Simulation summary

We ran r2SCANh on triclinic ordered Mg3Sc0.125Al1.875N4 [P1] and found that its volume is 10.8 Å³ per atom. When trigonal LaMgNi2Sn2 [P-3m1] is calculated with DFT-r2SCAN, the energy of formation is -0.50 eV per atom. We ran DFT-r2SCAN on monoclinic TiV5C4 [C2/m] (remark: the magnetic order is undecided) and found that its largest atomic moment is 0.10 μB, its magnetisation is 0.04 T, its size of the spin polarisation at Fermi level is 8 % and its lead of parallel spins over the best other order is 1 meV per magnetic atom. We ran r2SCAN+rVV10 on rhombohedral As8Te3 [R-3m] and found that its density is 6.06 g/cm³, its energy above competing phases is 46 meV/atom, its cohesive energy is 2.87 eV/atom and its states at Fermi level is 0.08 per eV per atom. When the (101) surface of Sr3InP3 [Pnma] is calculated with DFT-r2SCAN, the surface energy is 0.65 J/m². When a (21-31) slab of trigonal MnAs2O6 [P-31m] is calculated with r2SCAN+rVV10, the surface energy is 1.38 J/m². We ran DFT-r2SCAN on Pa2Mo [I4/mmm] and found that its density is 14.61 g/cm³, its energy above competing phases is -4 meV/atom, its cohesive energy is 6.13 eV/atom and its states at Fermi level is 1.29 per eV per atom. When Cu8Ga7RuO16 [P1] is calculated with DFT-r2SCAN, the volume is 11.7 Å³ per atom. We ran DFT-r2SCAN on rhombohedral CuAlO2 [R-3m] (no spin) and found that its volume is 9.2 Å³ per atom. In experiments on CuAlO2 (R-3m), the volume is 10.04 Å³/atom (diffraction). We ran DD-r2SCANH with spin-orbit coupling on monoclinic BiScO3 and found that its calculated band gap is 4.19 eV. We ran the study of adsorption in HSE06 (starting from r2SCAN's structures) on a (01-18) slab of rhombohedral Sc3MgAg4 [R-3m] and found that its adsorption energy of O by HSE06 is -2.82 eV. We ran r2SCAN+rVV10 on Tl2CdTe2 [Ibam] and found that its energy of formation is -0.36 eV per atom. When Mg4Hg3SnSi8P16 [I-4] is calculated with r2SCANh, the calculated band gap is 0.00 eV. We ran DFT-r2SCAN on monoclinic Pd8Au2Tl [C2/m] and found that its shear modulus is 44 GPa and its Young's modulus is 122 GPa. When chalcopyrite CdGeP2 is calculated with a fit to the RPA's screening (on r2SCAN's bands), the inverse range of the screening is 1.23 Å⁻¹. We ran DFT-r2SCAN on a (111) slab of monoclinic Pd6CuSb [C2/m] and found that its work function is 4.81 eV. When a (120) slab of tetragonal HfNb4Sb4 [I4/m] is calculated with DFT-PBEsol, the work function is 4.59 eV. When a (101) slab of orthorhombic YPd2Ge [Pnma] is calculated with DFT-r2SCAN, the surface energy is 1.32 J/m². We ran r2SCAN+U on rhombohedral Cr8HfMo7F48 [R-3] and found that its energy of formation is -2.99 eV per atom. We ran HSE06+D3 on CsTaB2O6 [Pmn21] and found that its calculated least direct gap is 5.33 eV, its calculated band gap with spin-orbit coupling is 5.01 eV, its density is 5.01 g/cm³ and its energy above competing phases is -5 meV/atom. We ran DFT-r2SCAN on a (010) slab of orthorhombic PbTi2O6 [Pbcn] and found that its surface energy is 1.08 J/m². We ran r2SCAN+rVV10 on a (110) slab of tetragonal CuAlSnSe4 [I-4] and found that its surface energy is 0.69 J/m². When a (101) slab of TiAl3-type NbGa3 is calculated with DFT-r2SCAN, the surface energy is 1.46 J/m². When rhombohedral Ti3N [R-3c] is calculated with DFT-r2SCAN, the net moment is 0.00 μB per atom.